Calculations on Sn3Bi2Se6 (P-31m) with r2SCAN (remark: doubtful: the cell's symmetry or starting geometry may have kept it from a lower structure) yield an avg. NN distance at the Bi site (3 neighbors) of 2.966 Å. Calculations on C9H8BrNS (P-1) (under an applied pressure of 0.5 GPa) with r2SCANh (remark: doubtful: the cells may differ in a second way, such as a distortion that only some of them made, so their differences needn't come from the stated change) yield a calculated VBM–CBM gap of 2.79 eV. Calculations on Pt10AlGaAs2 (I4/mmm) with BEEF-vdW yield a volume of 16.3 Å^3/atom. Calculations on CaIn2CdCl6 (R3) with PBEsol yield a formation enthalpy of -1.36 eV/atom. With HSE06@PBE, we obtain for potassium bromoplatinate (K2PtBr6) (P4/mnc) a calculated VBM–CBM gap of 2.38 eV. Calculations on VNO5 (P4/nmm) with r2SCAN+D3(BJ) yield a formation enthalpy of -1.02 eV/atom. With PBEsol, we obtain for In2Al3As4Sb (Imm2) a formation enthalpy of -0.26 eV/atom. Calculations on ScNb2Al4 (I4/mmm) (on the lattice of LuNb2Al4) with PBEsol+U yield a density of states within about 0.2 eV of the Fermi energy of 0.489 states/eV per atom. Calculations on FeGeO2 (Cm) with r2SCAN+rVV10 yield a mass density of 5.534 g/cc, a mean NN distance of 1.900 Å, a lattice constant a of 14.63 Å, a b-axis length of 2.896 Å, a unit cell dimension c of 4.548 Å and a β angle of the conventional unit cell of 90.00 deg. With MS-B86bl, we obtain for TiPt7 (P-6m2) a density of states within about 0.2 eV of the Fermi energy of 1.145 states/eV per atom. With r2SCAN, we obtain for CoRu2Cu (P4/mmm) a net magnetization of 0.67 μB per atom. With PBEsol, we obtain for ZrSiS4 (I41/amd) an elastic stiffness constant C33 of 228.3 GPa, an elastic stiffness constant C44 of 46.34 GPa, a ν_VRH of 0.296, a longitudinal acoustic velocity (polycrystalline average) of 6.649 km s⁻¹, a vt (polycrystal) of 3.581 km s⁻¹ and a θD from elastic constants of 433.0 K. Calculations on europium hexaboride (EuB6) (Pm-3m) with PBEsol yield a mass density of 5.127 g/cc, a mean NN distance of 1.852 Å, a lattice constant a of 4.126 Å and an avg. NN distance at the Eu site (24 neighbors) of 3.032 Å. Experiment gives it a density of 4.91 g/cm³ (300 K, pycnometric) and a = 4.185 Å (cubic). With LDA, we obtain for CsCl-type VRu a density of states within about 0.2 eV of the Fermi energy of 1.672 states/eV per atom and an average Fermi velocity of 3.015 10⁵ m/s. With GAM, we obtain for Ge2H4O2SSe (Pc) (under an applied pressure of 1 GPa) a calculated VBM–CBM gap of 2.34 eV. With HSE06, we obtain for TiNi2Si6 (P-3m1) ((0001)-plane biaxial strain: -3%, cell clamped out of plane) a density of states within about 0.2 eV of the Fermi energy of 0.233 states/eV per atom. With SevenNet-l3i5 (machine-learned potential), we obtain for Y2ScAlO6 (R-3) (-1.6% axial strain in the [0001] direction) an energy relative to the unstrained structure of 2.028 meV atom⁻¹ and a uniaxial stress σ (positive in tension) of -3.504 GPa. Calculations on CrNi2Al3 (P4/mmm) with PBEsol (remark: not the ground state) yield a density of states within about 0.4 eV of the Fermi energy of 0.636 states/eV per atom and a largest on-site spin moment of 1.852 Bohr magnetons. Calculations on Si2GeSn (P2/m) (ε_biax = +0.5% in the (010) plane) with GFN1-xTB (tight binding) yield an energy relative to the unstrained structure of 0.497 meV atom⁻¹ and a mean biaxial stress (tension positive) of 0.645 GPa. Calculations on TiSiC2 (P63mc) with PBEsol yield a formation enthalpy of -0.09 eV/atom. Calculations on RuAl2 (I4/mmm) (ε_biax = +0.75% in the (100) plane) with SCAN yield an energy relative to the unstrained structure of 1.342 meV atom⁻¹ and a mean biaxial stress (tension positive) of 2.662 GPa. With PBEsol+D3(BJ), we obtain for K2H2Te (C2/c) a formation enthalpy of -0.63 eV/atom. With PBEsol, we obtain for Ca2Ga2O5 (Ima2) (-1.2% axial strain in the [010] direction) an E_onset (α = 10 μm⁻¹) of 4.313 eV, an optical reflectance for 589 nm light of 12.22 %, an index of refraction n for 589 nm light of 2.075, an optical constant k at λ = 589 nm of 0.000, an index of refraction n for 193 nm light of 2.415 and an optical constant k at λ = 193 nm of 0.756. With PBEsol, we obtain for Ag2Al (Pnma) a density of states within about 0.4 eV of the Fermi energy of 0.253 states/eV per atom. With HSE06+D3(BJ), we obtain for C48H20Cl4 (P-1) (under an applied pressure of 2 GPa) a calculated VBM–CBM gap of 2.47 eV. With HSE06, we obtain for NiPdZn10 (Imm2) (+0.75% uniaxial strain along [010]) a calculated VBM–CBM gap of 0.00 eV. Calculations on PtCu5Al4 (P3m1) with TM (remark: doubtful) yield a density of states within about 0.2 eV of the Fermi energy of 0.306 states/eV per atom. With PET-OMat-S (machine-learned potential), we obtain for Fe6NiIrAl8 (I4/mmm) a wavenumber of the lowest-lying optical phonon at the Brillouin zone centre (negative if imaginary) of -35.75 cm⁻¹. Calculations on C6N6O3 (P21) (under an applied pressure of 2 GPa) with r2SCAN+D3(BJ) yield a CBM effective mass of 2.20 mₑ. With r2SCAN+rVV10, we obtain for 2H-MoTe2 (P63/mmc) a volume of 25.7 Å^3/atom. Experimentally, it has a volume of 24.96 Å³/atom (diffraction). With PBEsol, we obtain for Sn3Pb3STe5 (Cm) a volume of 30.9 Å^3/atom. Calculations on Ruddlesden-Popper Ba2ZrO4 (I4/mmm) (+2% axial strain in the [001] direction) with HSE06 yield a mean strain normal to the load axis of -0.463 %.